HSE06 predicts that AlLiRb2Sb2 (Ibam, orthorhombic) has a calculated min. direct gap of 1.83 eV, a bandgap calculated with spin–orbit coupling (SOC) of 1.58 eV and a calculated SOC-corrected minimum direct gap of 1.63 eV.
HSE06 gives CuLaSrS3 (Pnma, orthorhombic) a calculated min. direct gap of 1.97 eV and a bandgap calculated with spin–orbit coupling (SOC) of 1.97 eV. Experimentally, CuLaSrS3 (alloy, Pnma) has a band gap of 1.86 eV (diffuse reflectance).
HSE06 predicts that Mn2O2H2BrCl (P3m1, trigonal) has a calculated min. direct gap of 3.93 eV.
HSE06 predicts that K2CeUS4 (P2/m) has a calculated min. direct gap of 0.74 eV.
HSE06 gives Sm2Sn2O7 (Fd-3m) (remark: 4f levels left out) a calculated min. direct gap of 4.51 eV, a bandgap calculated with spin–orbit coupling (SOC) of 4.49 eV and a calculated SOC-corrected minimum direct gap of 4.49 eV.
HSE06 gives M-type gadolinium orthotantalate (C2/c, monoclinic) a calculated min. direct gap of 5.91 eV and a bandgap calculated with spin–orbit coupling (SOC) of 5.72 eV.
HSE06 predicts that PaHg3Se2F6 (C2/m, monoclinic) has a calculated min. direct gap of 0.95 eV and a bandgap calculated with spin–orbit coupling (SOC) of 0.82 eV.
r²SCAN+rVV10 gives AgLi2Br3 (Imm2, orthorhombic) a calculated min. direct gap of 3.29 eV.